DFT results

Within PBE0@PBE, CaMgPI in R3m, #160 (lattice fixed to that of CaMgPBr) is found to have a calculated smallest direct gap of 3.884 eV.

Within mBJ, cubic CsPbF3 ([001] axis strained by +1%, remaining dimensions unchanged) is found to have a calculated smallest direct gap of 3.978 eV.

A two-dimensional structure of HfZrSnS6 (in-plane ε_xx = ε_yy = +1.2%) was studied in HSE06 hybrid DFT, where its calculated smallest direct gap equals 1.914 eV.

SnGe2N4 in R3m, #160 ([1-100]–[11-20] shear strain: +2.4%) was studied in HSE06@PBE, where its calculated smallest direct gap equals 2.104 eV.

A sheet of CdO was studied in HSE06 hybrid DFT (remark: doubtful: the step to a band edge, which was taken from another method's bands, may not hold here), where its calculated smallest direct gap equals 2.920 eV.

SnGeSSe in Pm, #6 was studied in HSE06@PBE, where its calculated smallest direct gap equals 1.328 eV.

GeFCl in P4/nmm was studied in HSE06@PBE, where its calculated smallest direct gap equals 4.005 eV.

Within HSE06@PBE, Ga2AlN3 in P3m1, #156 (under biaxial strain of -1.6% in the (10-10) plane) is found to have a calculated smallest direct gap of 3.812 eV. Measurements on Ga2AlN3 (alloy, P63mc) find a band gap of 4.09 eV (film, photoluminescence peak).